First-principles data

r2SCAN+U+rVV10 run on Na2Li3Fe5O10 [Pmmn] finished: V/N = 9.6 A^3/atom
HSE run on In2P3N7 [Cmc2_1] finished: calculated direct band gap = 1.32 eV, calculated band gap including spin-orbit coupling = 1.28 eV
r²SCAN run on Ta9Sn2C6 [Cm], no spin finished: V/N = 14.4 A^3/atom
r²SCAN run on Tl3Hf2Zr4N4 [P-6m2] finished: incompressibility = 148 GPa
HSE06+D3 run on α-BaCu2Se2 finished: V/N = 20.6 A^3/atom [experiment: volume = 21.75 Å³/atom (diffraction)]
r2SCAN+rVV10 run on Zn4Be16Se19 [I-4] finished: calculated VBM–CBM gap = 2.68 eV
r2SCAN+rVV10 run on PbIn4Te3 [I4/mcm] finished: heat of formation = -0.27 eV per atom
r²SCAN run on LiSb3O8 [P21/c], (110) surface (remark: may be polar) finished: surface formation energy = 1.53 J/m^2
r²SCAN run on Ac2Co [Pnma] finished: heat of formation = 0.17 eV per atom
GGA-PBEsol run on Sr2Ir [I4/mcm] finished: volumetric mass density = 7.10 g cm⁻³, formation energy ΔE_cp relative to the most competing phases = 117 meV per atom, electronic density of states at the Fermi level N(E_F) = 0.49 per eV per atom
r²SCAN run on Y3ZrPt12 [P4/mmm], (114) surface finished: surface formation energy = 1.80 J/m^2
GGA-PBEsol run on NaZr2N3 [Immm], (011) surface finished: surface formation energy = 1.10 J/m^2